With r2SCAN+rVV10, we obtain for KLi₂BO₃ (Pnma) a formation energy per atom of -2.4 eV per atom. Calculations on the (111) surface plane of La₂InTe (Cmcm) with DFT-r2SCAN yield a surface energy per unit area of 0.6 J m-2. Calculations on NaBa2O (Cmme) with r2SCAN+rVV10, with independent particles yield a film extinction coefficient at 248 nm of 0.63 and an optical constant n of the film at a wavelength of 248 nm of 1.16. With DD-r2SCANH with spin-orbit coupling, we obtain for ordered InAs₀.₅P₀.₅ (P4̄m2) a theoretical band-gap energy of 0.9 eV. Calculations on the (112) surface plane of CaNiSn₃ (I4mm) (nonmagnetic calculation) with DFT-r2SCAN yield a surface energy per unit area of 0.6 J m-2. Calculations on scheelite-type hafnium germanate with a photodiode's simulation (drift-diffusion, with HSE06's gap and carriers and r2SCAN+rVV10's spectrum) yield a bandwidth × quantum efficiency of 0.00 GHz and a quantum efficiency η at λ = 980 nm of 0.00 %. With r2SCAN+rVV10, we obtain for ReAlGe (P4/nmm) a shear modulus of 164 GPa and a modulus of elasticity in tension of 391 GPa. Calculations on MgIn₂Ge₂ (P4/mbm) with Meep, on r2SCAN+rVV10 yield a wire-grid polarisation extinction ratio for 193 nm light of 3.8 dB and a wire-grid polarizer transmittance at 193 nm of 28 %. With DFT-r2SCAN, we obtain for Zr2Cr4Si5 (Ibam) a formation energy per atom of -0.5 eV per atom. Calculations on magnesium indium telluride (MgIn₂Te₄) (I4̄) with r2SCAN+rVV10 yield a net spin moment of 0.0 μB/atom. With DFT-r2SCAN, we obtain for Mn2Fe3Al4 (P-3m1) a D_calc of 5.44 g/cm3, a signed distance to the hull of all other phases (positive above) of 49 meV per atom, an E_coh of 4.10 eV per atom and a Fermi-level density of states of 0.50 per eV per atom. Calculations on RbScO₂ (P6₃/mmc) (temperature: 300, mass of: Sc, mass: 167.3) with Boltzmann equation in r2SCAN, with Sc's mass set to 167.3 yield a wave-like tunneling fraction of the lattice thermal conductivity at 300 K from the Boltzmann transport equation in r2SCAN with the mass of one element altered of 2.00 %, a relative weight of four-phonon processes in the scattering of heat-conducting phonons at 300 K after changing the mass of one atomic species (r2SCAN Boltzmann transport) of 12.0 %, a phonon mean free path at 50% cumulative lattice thermal conductivity at 300 K (BTE, r2SCAN, one element's mass changed) of 20.2 nm, an a-axis lattice thermal conductivity κ_lat at 300 K with mass substitution on one element (r2SCAN, phonon BTE) of 11.18 W/m-K, a r2SCAN lattice thermal conductivity κ_lat in the b direction at 300 K from the Boltzmann transport equation with one element's mass altered of 11.18 W/m-K and a phonon thermal conductivity in the c direction at 300 K from the BTE with r2SCAN force constants and one element assigned a different mass of 5.97 W/m-K. With Boltzmann equation in r2SCAN+U, we obtain for Ni₇O₈ (Fm3̄m) (temperature: 300) a mean phonon Γ/ω (r2SCAN+U, 300 K) of 1.5 %. Calculations on germanium(IV) sulfate (Ge(SO₄)₂) (C2/c) with DD-RSH-CAM with spin-orbit coupling yield a theoretical minimum direct energy gap less the fundamental gap with the dielectric-dependent range-separated hybrid DD-RSH-CAM of 0.06 eV. Calculations on CaCd2ZnSe4 (I-4) with r2SCAN+rVV10 yield a volume of 28 Å3/atom. Calculations on Sr2P2Se6 (P21/c) with DFT-HSE06 yield a theoretical band-gap energy of 3.2 eV. With DFT-r2SCAN, we obtain for MgAuGa (P6̄2m) a shear modulus of 36 GPa and a modulus of elasticity in tension of 95 GPa. Calculations on Sr₂Y₃Te₆ (C2/m) with r2SCAN+rVV10 yield a shear modulus of 25 GPa and a modulus of elasticity in tension of 61 GPa. With DFT-r2SCAN, we obtain for SrIn2As2 (P2/m) a lattice thermal conductivity along the most conductive direction at 300 K (BTE, r2SCAN) of 3.63 W/m-K. Calculations on magnesium hexafluorotitanate (MgTiF₆) (R3̄) with r2SCAN+U+rVV10 yield a D_calc of 3.13 g/cm3 and a signed distance to the hull of all other phases (positive above) of -58 meV per atom. In the lab, NbON (P21/c) shows a band gap of 2.1 eV (film). With DD-r2SCANH with spin-orbit coupling, we obtain for baddeleyite-type NbON (P21/c) a theoretical band-gap energy of 2.7 eV. Measurements on FeP2 (Pnnm) find a band gap of 0.37 eV. Calculations on zuktamrurite (iron diphosphide) with DFT-HSE06 yield a theoretical band-gap energy of 1.6 eV. Calculations on Mn₂TiO₆ (P3̄1m) with DFT-r2SCAN yield a shear modulus of 137 GPa and a modulus of elasticity in tension of 348 GPa. Calculations on rock-salt LaSe (Fm-3m) with DFT-PBEsol yield a ρel-ph (T = 300 K, lowest-resistivity direction) of 17.54 μΩ-cm, a resistivity anisotropy ρ_max/ρ_min of 1.00, an electron-phonon resistivity at 77 K in the Ziman approximation of 3.39 μΩ-cm, a phonon-limited (1/ρ)(dρ/dT) at T = 300 K of 0.348 % per K, a Drude relaxation time at 300 K of 9.2 fs and a PBEsol plasma energy of 5.49 eV.